{"formula": "SrCO3", "sg": "Ama2", "xc": "HSE06", "formation energy [eV/atom]": -2.32, "experiment": "SrCO3 (strontianite, Pnma): formation enthalpy -291.9 kcal/mol (298 K)"}
{"formula": "BaScAuSe3", "sg": "P2_1/m", "xc": "PET-MAD-S 1.6 (machine-learned potential)", "formation energy [eV/atom]": -1.64}
{"formula": "Rb6Tl3AsP2", "sg": "C2", "xc": "PBEsol", "formation energy [eV/atom]": -0.22}
{"formula": "Ti2InN", "sg": "P6_3/mmc", "xc": "LDA", "remark": "doubtful: it includes the strain energy of another functional's geometry", "formation energy [eV/atom]": -1.47}
{"formula": "Ca3PClIBr", "sg": "Pmmm", "xc": "r²SCAN-L", "formation energy [eV/atom]": -1.95}
{"formula": "Hg2NbF6", "sg": "P-31m", "xc": "PBEsol", "formation energy [eV/atom]": -2.34}
{"formula": "Mg2PbSe2Te", "sg": "Cmc21", "xc": "PBEsol", "formation energy [eV/atom]": -0.83}
{"formula": "Hf2ZrTiPd4Ge8", "sg": "I4mm", "xc": "r²SCAN+SOC", "formation energy [eV/atom]": -0.52}
{"formula": "BaSr3Pd4Te4", "sg": "C2", "xc": "HSE06", "formation energy [eV/atom]": -1.39}
{"formula": "Ag2N2C2SO", "sg": "Pm", "xc": "r²SCAN+D3(BJ)", "formation energy [eV/atom]": -0.02}
{"formula": "AuBe5-type UNi5", "xc": "HSE06", "remark": "doubtful: it includes the strain energy of another functional's geometry", "formation energy [eV/atom]": -0.16, "experiment": "formation enthalpy -237.2 kJ/mol (295 K, solution calorimetry in liquid aluminium)"}
{"formula": "Ca4GeSe5", "sg": "I4", "xc": "LDA", "remark": "doubtful: it includes the strain energy of another functional's geometry", "formation energy [eV/atom]": -1.70}
{"formula": "CaAg2GeS4", "sg": "I222", "xc": "rev-vdW-DF2", "remark": "doubtful: it includes the strain energy of another functional's geometry", "formation energy [eV/atom]": -0.79}
{"formula": "BaMgAuAg", "sg": "R3m", "xc": "r²SCAN+SOC", "remark": "doubtful: it includes the strain energy of another functional's geometry", "formation energy [eV/atom]": -0.49}
{"formula": "K3InF4", "sg": "R3m", "xc": "HSE06", "formation energy [eV/atom]": -2.52}
{"formula": "Ca4Bi4O8ICl3", "sg": "Cm", "xc": "optB88-vdW", "remark": "doubtful: it includes the strain energy of another functional's geometry", "formation energy [eV/atom]": -2.32}
{"formula": "Ta3V2C5", "sg": "C2/m", "xc": "r²SCAN", "formation energy [eV/atom]": -0.66}
{"formula": "CaRh2Al2", "sg": "P4/nmm", "xc": "PBEsol", "formation energy [eV/atom]": -0.75}
{"formula": "Cd2Sn2PAs3", "sg": "C2", "xc": "r²SCAN", "formation energy [eV/atom]": -0.19}
{"formula": "In5Ga3TeSe7", "sg": "Pm", "xc": "r²SCAN+D3(BJ)", "formation energy [eV/atom]": -0.62}
{"formula": "ZrV2N4", "sg": "Cmcm", "xc": "SOGGA", "remark": "doubtful: it includes the strain energy of another functional's geometry", "formation energy [eV/atom]": -1.27}
{"formula": "CoOsF6", "sg": "R-3", "xc": "PBEsol", "formation energy [eV/atom]": -1.62}
{"formula": "BaAlGaB2O7", "sg": "R3", "xc": "r²SCAN", "formation energy [eV/atom]": -2.83}
{"formula": "YRhZn", "sg": "P-62m", "xc": "r²SCAN", "formation energy [eV/atom]": -0.74}